Calculated properties

Sr2HfSnO6 (P4/mmm) | mBJ | calculated lowest direct band-gap energy E_dir 4.848 eV
Al2 As1 Ga1 P2 (Cm) | HSE06@PBE | calculated lowest direct band-gap energy E_dir 2.310 eV
O6 Pb2 Ti1 Zr1 (P4/mmm) | GGA-PBE | calculated lowest direct band-gap energy E_dir 1.694 eV
O4 Si1 Zr1 (P21212), keeping the GeSiO4 lattice | HSE06@PBE | calculated lowest direct band-gap energy E_dir 5.399 eV
Pt1 S2 (P-3m1) | SCAN (remark: doubtful: the gap is so narrow that the bands may be crossed or inverted) | calculated lowest direct band-gap energy E_dir 0.929 eV
Sc2Ge2Te5 (P-3m1), +2.4% uniaxial strain along [11-20] | rev-vdW-DF2 | calculated lowest direct band-gap energy E_dir 0.716 eV
Cd2 Pb1 S1 Se2 (P-3m1), +3.6% biaxial strain parallel to (0001) | WC | calculated lowest direct band-gap energy E_dir 0.562 eV
phenacite-type Ge3N4, +1.5% strain applied along the [0001] axis | GGA-PBEsol | calculated lowest direct band-gap energy E_dir 1.931 eV
Se3 W1 (P4/mbm), +1.5% biaxial strain parallel to (001) | HSE06@PBE | calculated lowest direct band-gap energy E_dir 1.242 eV
F1 K3 Te1 (Pm-3m), +2.4% biaxial strain parallel to (001) | GW (G₀W₀@LDA) | calculated lowest direct band-gap energy E_dir 3.709 eV
CuAu-ordered GaAlAs2 (P-4m2) | GW (G₀W₀@PBE) | calculated lowest direct band-gap energy E_dir 1.931 eV
Ge4 Si3 Sn1 (Amm2) | HSE | calculated lowest direct band-gap energy E_dir 0.689 eV
La1 Na1 O6 Zr2 (P4/mmm), 6 GPa | GW (G₀W₀@PBE) | calculated lowest direct band-gap energy E_dir 4.791 eV
Pt1 Se2, nanosheet, under an in-plane biaxial strain of +1.2% | revPBE | calculated lowest direct band-gap energy E_dir 1.425 eV
S2 Zr1, nanosheet, uniaxial Δa/a_0 = +4% at fixed transverse dimensions, with a the shortest lattice vector | GFN1-xTB (tight binding) | calculated lowest direct band-gap energy E_dir 1.075 eV
N8 Si6 Sr1 (Imm2), ε = -4.5% along [001], all other strain components zero | GGA-PBEsol | calculated lowest direct band-gap energy E_dir 3.599 eV
GeSi6 (R3m), +1.5% shear strain between [11-20] and [1-100] | GFN1-xTB (tight binding) | calculated lowest direct band-gap energy E_dir 0.994 eV
LaLuO3 (C2/m) | LDA | calculated lowest direct band-gap energy E_dir 3.830 eV; vs lab value: LaLuO3 (Pnma): optical gap = 5.6 eV (at an unstated temperature, on a single crystal)
WO2F2 (Pmc21), +1% biaxial strain in the (100) plane | LDA | calculated lowest direct band-gap energy E_dir 2.968 eV
Na3AgH4O4 (Cm), -2.25% uniaxial strain along [010], other dimensions held | HSE06@PBE | calculated lowest direct band-gap energy E_dir 3.035 eV
cubic BAs (F-43m), -0.5% biaxial strain parallel to (001) | HSE06@PBE | calculated lowest direct band-gap energy E_dir 4.034 eV; vs lab value: unstrained BAs (zinc blende, F-43m): smallest direct gap = 4.12 eV (300 K, spectroscopic ellipsometry)
ZrPdSn (F-43m) | GW (G₀W₀@PBE) | calculated lowest direct band-gap energy E_dir 1.573 eV
Hf1 Mo1 S6 Sn1, nanosheet | HSE (remark: doubtful: the step to a band edge, which was taken from another method's bands, may not hold here) | calculated lowest direct band-gap energy E_dir 0.585 eV
F2 O1 Ti1 (P4/mmm) | HSE | calculated lowest direct band-gap energy E_dir 3.821 eV
Hf1 Mo1 O5 (I4mm) | LDA | calculated lowest direct band-gap energy E_dir 0.909 eV
KBaZrNbO6 (F-43m), -0.8% biaxial strain in the (001) plane | HSE06@PBE | calculated lowest direct band-gap energy E_dir 4.233 eV
cubic SrZrO3, 7.5 GPa | GW (G₀W₀@PBE) | calculated lowest direct band-gap energy E_dir 5.284 eV
rhombohedral NaNbO3 (R3c) | PW91 | calculated lowest direct band-gap energy E_dir 2.752 eV; vs lab value: NaNbO3 (Pbcm): smallest direct gap = 4.45 eV (295 K, spectroscopic ellipsometry)
Cd1 Pb2 Te3 (C2) | HSE06@PBE | calculated lowest direct band-gap energy E_dir 1.415 eV
O5 Si1 W1 (I4mm), 15 GPa | r²SCAN | calculated lowest direct band-gap energy E_dir 2.326 eV
In1 O4 Ta1 (P-4m2) | GW (G₀W₀@PBE) | calculated lowest direct band-gap energy E_dir 4.490 eV
Ba2 O6 Ti1 Zr1 (Pmm2), -0.75% strain applied along the [001] axis | HSE | calculated lowest direct band-gap energy E_dir 4.204 eV